Calculated properties

PBE run on rock-salt GeS (Fm-3m) finished: mean atomic volume = 20.0 A^3/atom; vs measured: GeS (Pnma): volume = 20.48 Å³/atom (diffraction)
PBE run on ordered Ge0.3Si0.7 (Imm2), +3% isotropic strain within the (001) plane finished: mean atomic volume = 22.2 A^3/atom
PBE+U run on HgFeO2 (mercury iron oxide) (Fddd) finished: mean atomic volume = 13.0 A^3/atom
WC run on Mg5ZnS6 (magnesium zinc sulfide) (C2/m) finished: mean atomic volume = 17.5 A^3/atom
optB88-vdW run on ordered Hf0.5Ti0.5S2 (P-3m1), +1% isotropic strain within the (0001) plane finished: mean atomic volume = 21.2 A^3/atom
r2SCAN run on α-ClCs finished: mean atomic volume = 35.5 A^3/atom; vs measured: volume = 34.84 Å³/atom (diffraction)
PBEsol run on Ru-Cu compound Ru2Cu3 (R-3m) finished: mean atomic volume = 12.5 A^3/atom
PBE run on TiPtNi2Si4 (titanium platinum nickel silicide) (Pm), +1.6% isotropic strain within the (001) plane finished: mean atomic volume = 14.2 A^3/atom